First-principles data

r2SCAN+D3 predicts that rhenium tetraboride in P6_3/mmc, No. 194 has a c33 of 1080 GPa, a c44 of 196 GPa and a c66 of 244 GPa.
PBE0 predicts that chalcopyrite zinc tin arsenide has an E_form of -0.26 eV/atom. In the lab, it shows a formation enthalpy of -58.6 kJ/mol.
B3LYP gives barium iridate in Pm-3m, No. 221 a V/N of 13.4 Å³/atom. In experiments on BaIrO3 (Pm-3m), the volume is 13.79 Å³/atom (diffraction).
r2SCAN0 predicts that β-lithium aluminide in Fd-3m, No. 227 has a V/N of 15.8 Å³/atom.
vdW-DF3-opt2 predicts that LTB in I4_1cd, No. 110 has a c33 of 45.1 GPa, a c44 of 54.3 GPa and a c66 of 54.2 GPa. Experiment gives Li2B4O7 (I41cd) a C33 of 56.8 GPa (tetragonal (4mm), single crystal), a C44 of 57.3 GPa (tetragonal) and a C66 of 46.4 GPa (tetragonal).
SCAN gives In2BP3O12 in P6_3/m, No. 176 an E_form of -2.34 eV/atom.
revTPSS gives Cs2PdSe8 in I4_1/acd, No. 142 an E_form of -0.52 eV/atom.
AM05 gives 2H-WSe2 in P63/mmc (remark: it relaxed far from the starting structure; without LO-TO splitting) a top zone-centre optical mode of 311 cm-1. When it is measured, the highest zone-centre phonon is 310 cm⁻¹ (resonant Raman scattering).
BEEF-vdW predicts that dolomite (calcium magnesium carbonate) has a bulk modulus B0 of 84 GPa. Experimentally, CaMg(CO3)2 (R-3) has a bulk modulus of 95 GPa (dolomite).
optB88-vdW gives α-tin monoselenide a shear modulus (isotropic average) of 16.6 GPa, a tensile modulus (isotropic) of 41.5 GPa, a polycrystalline Poisson's ratio ν of 0.253, a c11 of 52.6 GPa, a c12 of 9.9 GPa and a c13 of 13.6 GPa. Experimentally, it has a shear modulus of 9.7 GPa (ultrasonic pulse echo), a Young's modulus of 39 GPa (α) and a Poisson's ratio of 0.22 (α).
HSE06 gives delafossite AgInO2 in R-3m (on the r2SCAN structure) a calculated Eg of 1.61 eV. Measurements on it find a band gap of 1.92 eV (α, delafossite).
LDA predicts that potassium trimolybdate in C2/c, No. 15 has a calculated Eg of 3.27 eV.